Calculated properties

Q: What does GGA-PBEsol give for ZnNi₂IrSc₂Hf₂ (space group R3̄m) (2 + 2 superlattice)?
A: The calculated E_gap is 0.00 eV.

Q: What does rev-vdW-DF2 give for SnGeS2 (space group Pmc21) (1 + 1 superlattice)?
A: The calculated E_gap is 0.92 eV.

Task: estimate the HSE result for CdMgTeSe (space group Cm) (2 + 2 superlattice).
Answer: calculated E_gap 0.00 eV

Task: estimate the PBEsol+SOC result for IrErGe₃ (space group I4mm).
Answer: calculated E_gap 0.00 eV

Task: estimate the TM result for TiGeO₄ (space group I4₁/amd).
Answer: calculated E_gap 2.90 eV

Task: estimate the HSE result for YMg₂Ge₂ (space group I4/mmm).
Answer: calculated E_gap 0.00 eV

Q: What does HSE06+D3 give for a sheet of Po3Bi2?
A: The calculated E_gap is 0.83 eV.

Experiment gives CuCNS (R3m) a band gap of 3.6 eV (beta, hexagonal (rhombohedral), powder, UV-visible absorption).
Q: What does RS-DDH give for 3R-CuCNS?
A: The calculated E_gap is 4.11 eV.

Q: What does MVS give for Pd₂Zr₂La (space group I4/mmm)?
A: The calculated E_gap is 0.00 eV.

Q: What does HSE give for AuCuTi (space group P6/mmm) (1 + 1 superlattice)?
A: The calculated E_gap is 0.00 eV.

Task: estimate the DFT-LDA result for In₄RhCo (space group Pmmm) (1 + 1 superlattice).
Answer: calculated E_gap 0.00 eV

Q: What does GGA-PBEsol give for Ta₂Te₂Se₃S₃ (space group Pm) (1 + 1 superlattice)?
A: The calculated E_gap is 0.00 eV.

When AlCo (Pm-3m) is measured, the band gap is 0 eV (metallic, no gap).
Task: estimate the HSE result for B2 AlCo (space group Pm3̄m).
Answer: calculated E_gap 0.00 eV

Q: What does HSE12s give for Co₂CaSiGe (space group I4mm)?
A: The calculated E_gap is 0.00 eV.

Measurements on TiS2 (P-3m1) find a band gap of 0.2 eV (approximate, degenerate semiconductor).
Task: estimate the r2SCAN+rVV10 result for TiS₂ (space group R3̄m) (remark: doubtful: the gap is so narrow that the bands may be crossed or inverted).
Answer: calculated E_gap 0.12 eV

Task: estimate the GW (G0W0 from HSE06) result for HgMgCd₄Se₄Te₂ (space group Pmm2) (1 + 1 superlattice).
Answer: calculated E_gap 1.26 eV

Task: estimate the MVS result for AlAg (space group P-6m2) (3 + 3 superlattice).
Answer: calculated E_gap 0.00 eV

Task: estimate the sX-LDA result for a 2D sheet of Bi₂Pb₂S₅.
Answer: calculated E_gap 1.11 eV

Task: estimate the HSE result for HfZrNi2Si2Ge2 (space group Pmm2) (1 + 1 superlattice).
Answer: calculated E_gap 0.00 eV

Q: What does r²SCAN give for MgCa₂Ba (space group P4mm)?
A: The calculated E_gap is 0.00 eV.

Q: What does TM give for Cu₄PbCaO₆ (space group P2₁/m) (2 + 2 superlattice)?
A: The calculated E_gap is 0.00 eV.

Task: estimate the N12 result for Nb2Co2Ga (space group P4/mbm).
Answer: calculated E_gap 0.00 eV

Q: What does GLLB-SC give for matlockite-type BaFI (space group P4/nmm)?
A: The calculated E_gap is 6.78 eV.

Task: estimate the DFT-LDA result for NiGe₂ (space group Pnnm).
Answer: calculated E_gap 0.00 eV

Q: What does GW (G0W0 from r2SCAN) give for Pb₄SSeTe₂ (space group R3̄m)?
A: The calculated E_gap is 1.03 eV.

Q: What does HSE give for InCuYTbC (space group Pmmm) (3 + 3 superlattice)?
A: The calculated E_gap is 0.00 eV.

Q: What does LDA+SOC give for LaYOs4 (space group Pmma) (2 + 2 superlattice)?
A: The calculated E_gap is 0.00 eV.

Task: estimate the HSE result for NiPt₂MnFe₂ (space group P4mm) (remark: not the ground state).
Answer: calculated E_gap 0.00 eV

Q: What does rSCAN give for Ca2MgH6 (space group P-3m1)?
A: The calculated E_gap is 2.45 eV.

Q: What does HSE give for PbInPt₅Cu₅ (space group Pmmm) (1 + 1 superlattice)?
A: The calculated E_gap is 0.00 eV.

Task: estimate the PBEsol+DMFT result for Zr4MnFe3 (space group P4/mmm).
Answer: calculated E_gap 0.00 eV

Q: What does TPSS give for VTiB₂ (space group Pmc2₁) (2 + 2 superlattice)?
A: The calculated E_gap is 0.00 eV.